Q: What does MACE-MPA-0 (machine-learned potential) give for monoclinic Sc₄TiO₄Se₄(100) (No. 12) (film 13.1 angstroms in thickness)?
A: The γ_surf is 0.67 J m⁻².

Task: estimate the GGA-PBEsol result for the (101̄0) surface of hexagonal calcium copper germanide (Ca₂Cu₃Ge) (No. 194) (film 9.2 angstroms in thickness).
Answer: work function Φ 2.66 eV

Task: estimate the HSE result for the (100) surface of tetragonal strontium copper silicide (SrCu₂Si₂) (No. 139) (film 6.2 angstroms in thickness) (remark: doubtful: it includes the strain energy of another functional's geometry).
Answer: γ_surf 1.14 J m⁻²

Q: What does PET-OMat-S (machine-learned potential) give for P incorporated on the Sb sublattice (5-fold site) in tetragonal USb₂ (uranium diantimonide) (No. 129) (site fraction 1/16)?
A: The energy of substitution is -0.30 eV.

Q: What does LDA give for a neutral V-on-Ga antisite in VMnGa (I4mm) (27-atom cell, from the pure elements) (remark: doubtful: it includes the strain energy of another functional's geometry)?
A: The ΔEf is -0.02 eV.

Q: What does r2SCAN+rVV10 give for orthorhombic Zr-Co-Sn compound Zr₂Co₂Sn (No. 65)?
A: The volume is 17.2 A^3/atom.

Task: estimate the MS2 result for MgHgTe2 (I-42d).
Answer: calculated maximum gap around the Fermi energy 1.179 eV and calculated energy separation between the highest filled and lowest empty states 1.179 eV

Task: estimate the vdW-DF3-opt2 result for a neutral Ag vacancy defect (site 1 of 3) in orthorhombic Ba-Ag-Ga-Al compound Ba₂Ag₄Ga₃Al (No. 21) (30 atoms/cell).
Answer: density of states within about 0.4 eV of the Fermi energy 0.607 states/eV per atom

Q: What does GGA-PBEsol give for Ge incorporated on the Bi sublattice (site 2 of 2) in beta-bismuth tantalate (site fraction 1/4)?
A: The energy of substitution is 1.45 eV.

Task: estimate the r2SCAN+D3(BJ) result for Hg incorporated on the Al sublattice in cubic yttrium aluminum carbide (Y₃AlC) (No. 221) (site fraction 1/8).
Answer: energy of substitution 0.07 eV

Q: What does HSE give for orthorhombic LaTaN₂O(010) (No. 57) (film 11.2 angstroms in thickness)?
A: The calculated direct band gap is 2.720 eV.
Experiment gives bulk LaTaN2O (alloy, Imma) a band gap of 2.0 eV (optical measurement).

Task: estimate the r²SCAN result for Sb incorporated on the Ge sublattice in monoclinic Cu₂HgGeSe₃Te (No. 8) (site fraction 1/4).
Answer: a 8.345 angstrom, b-axis lattice constant 8.360 angstrom, unit cell dimension c 7.107 angstrom, average of the 4 shortest interatomic distances from the doping site 2.728 angstrom and lattice volume change on a per-atom basis 1.959 %

Task: estimate the r2SCAN+SOC result for the (110) surface of tetragonal scandium zirconium nitride (ScZr₄N₅) (No. 87) (film 10.1 angstroms in thickness).
Answer: work function Φ 2.31 eV

Task: estimate the r²SCAN result for the (112̄0) surface of rhombohedral Nb₂GaC (niobium gallium carbide) (No. 166) (film 9.4 angstroms in thickness).
Answer: γ_surf 2.42 J m⁻²

Task: estimate the HSE06+D3(BJ) result for a neutral Se-on-W antisite (next to 4 S and 2 Se) in W2S3Se (Imm2) (24-atom cell).
Answer: calculated maximum gap around the Fermi energy 0.527 eV and calculated energy separation between the highest filled and lowest empty states 0.413 eV

Q: What does LDA+U give for a sheet of monoclinic nickel bismuth fluoride (NiBi₂F₈) (No. 12) (layer count 2) (remark: not the ground state)?
A: The magnetic moment is 0.18 μB per atom.